A sheet of In4TeSeS2 in Cm (2 layers) was studied in HSE06@PBE, where its calculated minimum direct energy gap equals 1.755 eV.
A sheet of ZrSe2 in P63/mmc (5 layers) was studied in PBE, where its workfunction equals 5.73 eV. As measured, ZrSe2 (P-3m1) has a work function of 5.22 eV (single crystal, (001) face, photoemission).
CoCu3(111) surface in No. 221 (6.1 Å thick film) was studied in MEAM (force field), where its specific surface energy equals 1.28 J m-2.
Within PBEsol, the (11-20) surface of Al4P3As in R3m (3.9 Å film) is found to have a valence band maximum below the vacuum level of 5.94 eV.
Within PBEsol, a two-dimensional (2D) nanosheet of HfSn3Se8 in No. 164 (3-layer stack) is found to have an electron affinity of 5.75 eV.
Zn6SSe5 in No. 8 was studied in HSE06@PBE, where its calculated E_gap equals 2.23 eV.
Within PBEsol, the (11-20) surface of Ga2S3 in R-3 (12.4 Å film) (remark: doubtful: the cells may differ in a second way, such as a distortion that only some of them made, so their differences needn't come from the stated change) is found to have a valence band maximum below the vacuum level of 6.09 eV.
Within r²SCAN, a neutral v_{Ta} center in VTaC2 in No. 166 (28-atom host supercell) is found to have an electronic density of states near the Fermi level (within about 0.4 eV) of 0.358 states/eV per atom.
The (001) surface of AuCuSn2 in Pnnm (4.4 Å film) was studied in PBE, where its ⟨dNN⟩ equals 2.681 Å, its slab thickness between the outermost nuclei equals 2.464 Å and its smallest interatomic separation equals 2.661 Å.
ordered CdTe0.75Se0.25 in No. 215 was studied in PBE, where its formation energy per atom equals -0.49 eV per atom.
β-silicon carbide was studied in PBEsol, where its calculated E_gap equals 1.26 eV. Measurements on SiC (F-43m) find a band gap of 2.36 eV (3C, 298 K).
Within AM05, Ni3Sn-type ZrNi3 is found to have an electronic density of states near the Fermi level (within about 0.4 eV) of 0.355 states/eV per atom.
Within PBE, Ta2VW3(010) surface in No. 65 (6.8 Å thick film) (remark: doubtful: it includes the strain energy of another functional's geometry) is found to have a specific surface energy of 2.91 J m-2.
Within r2SCAN+D3(BJ), a neutral Se vacancy (site 3 of 5) in Sb8Se5S7 in Pm (40-atom cell) is found to have an average outward displacement of the defect's nearest neighbors of -0.216 Å and a maximum change in position of a host atom of 0.781 Å.
Within HSEsol, ordered Ge0.8Si0.2(100) surface in No. 12 (11.4 Å film with H-terminated surfaces) (remark: doubtful: the cell's symmetry or starting geometry may have kept it from a lower structure) is found to have a calculated E_gap of 1.62 eV. Measurements on bulk Ge0.8Si0.2 (diamond, random alloy, Fd-3m) find a band gap of 0.85 eV (300 K).
Within LDA, the (001) surface of alpha-cristobalite SiO2 in P41212 (7.1 Å film) (remark: doubtful: it includes the strain energy of another functional's geometry) is found to have a specific surface energy of 2.14 J m-2. Experiment gives SiO2 (amorphous) a mean surface energy of 0.259 J/m² (296 K, surface in air, HF solution calorimetry).